Simulation summary

crystal & space group & case & experiment & method & remark & result \\
\hline
TlGeI3 & R3m, no. 160 & - & - & GLLB-SC & - & hole effective mass (harmonic mean over directions) 0.217 mₑ \\
MnGa4 & Im-3m, no. 229 & - & a = 5.596 Å (cubic PtHg4 type, 300 K, powder X-ray diffraction) & GGA-PBEsol & - & lattice constant a 5.518 Å; mass density 6.597 g/cm³; mean nearest-neighbour distance 2.390 Å \\
Ba2HfZrO6 & P4/mmm & - & - & HSE06@PBE & - & calculated band gap E_g 5.2 eV \\
Cs2AgYCl6 & Fm-3m, no. 225 & +4.5% uniaxial strain along [001] & - & GGA-PBEsol & - & electron effective mass m* 0.38 mₑ \\
Sn3SiO8 & R-3, no. 148 & +2.4% biaxial strain in the (0001) plane & - & vdW-DF2 & - & electron effective mass m* 0.14 mₑ \\
TaNO & C2/m & +1.6% uniaxial strain along [100], other dimensions held & - & RPBE & doubtful & electron effective mass m* 0.83 mₑ \\
B2NP & P3m1, no. 156 & - & - & GFN1-xTB (tight binding) & without LO-TO splitting & highest phonon wavenumber at q = 0 (without LO–TO splitting) 938 cm^-1 \\
Zr3Nb2Al3 & P63/mcm, no. 193 & - & - & GGA-PBEsol & - & density of states within about 0.4 eV of the Fermi energy 0.775 states/eV per atom \\
YPt2Ga2 & I4/mmm, no. 139 & -3% biaxial strain in the (110) plane & - & GGA-PBE & - & density of states within about 0.2 eV of the Fermi energy 0.483 states/eV per atom; average in-plane stress (tensile positive) -2.200 GPa \\
Cd2Hg2S3Se & P3m1, no. 156 & +2% biaxial strain in the (10-10) plane, other dimensions held & - & Stillinger-Weber (force field) & - & elastic strain energy 9.035 meV per atom; average in-plane stress (tensile positive) 2.717 GPa \\
CdI2-type rhodium ditelluride & - & +1.2% biaxial strain in the (0001) plane & - & r2SCAN+rVV10 & - & density of states within about 0.2 eV of the Fermi energy 0.531 states/eV per atom; average band velocity magnitude at E_F 6.333 10⁵ m/s; elastic strain energy 2.856 meV per atom; average in-plane stress (tensile positive) 1.514 GPa \\
GaAl3N4 & P-43m, no. 215 & - & - & AM05 & - & cell volume per atom 11 Å³ per atom \\